Q: What does PET-OMAD-S (machine-learned potential) give for orthorhombic Ba$_{5}$Sb$_{3}$P (No. 36)?
A: The atomic volume is 37.7 Å3/atom.

Q: What does mBEEF give for trigonal La$_{2}$ZrN$_{3}$ (No. 164)?
A: The atomic volume is 15.6 Å3/atom.

Task: estimate the SOGGA result for orthorhombic TaTiSi (No. 69).
Answer: atomic volume 15.4 Å3/atom

Q: What does PET-MAD-S 1.6 (machine-learned potential) give for tetragonal Ir$_{2}$Al$_{3}$ (No. 139)?
A: The atomic volume is 14.0 Å3/atom.

Q: What does hybrid DFT (HSE06) give for monoclinic Sr$_{2}$CaIn$_{3}$Bi$_{6}$ (No. 12)?
A: The atomic volume is 30.8 Å3/atom.

Q: What does PET-OMAD-S (machine-learned potential) give for orthorhombic MoAlSi (No. 43)?
A: The atomic volume is 14.0 Å3/atom.

Q: What does AM05 give for TiGe (P63/mmc)?
A: The atomic volume is 17.4 Å3/atom.

Q: What does hybrid DFT (HSE06) give for triclinic Mg$_{4}$Al$_{3}$GaAs$_{4}$O$_{4}$ (No. 1)?
A: The atomic volume is 16.7 Å3/atom.

Q: What does DFT (r2SCAN) give for orthorhombic ordered AlP$_{0.5}$As$_{0.5}$ (No. 26) (pressure: 6 GPa)?
A: The atomic volume is 20.3 Å3/atom.

Task: estimate the DFT (r2SCAN) result for cubic IrPdCuGa (No. 216) (pressure: 2.5 GPa).
Answer: atomic volume 13.3 Å3/atom

Q: What does rVV10 give for orthorhombic ZnBiI (No. 63) (uniaxial strain ε = +1.6% along [001])?
A: The atomic volume is 37.0 Å3/atom.

Task: estimate the MACE-MPA-0 (machine-learned potential) result for orthorhombic ZnV$_{2}$O$_{6}$ (No. 38) (pressure: 8 GPa).
Answer: atomic volume 14.1 Å3/atom
Experimentally, ZnV2O6 (C2) at ambient pressure has a volume of 11.07 Å³/atom (diffraction).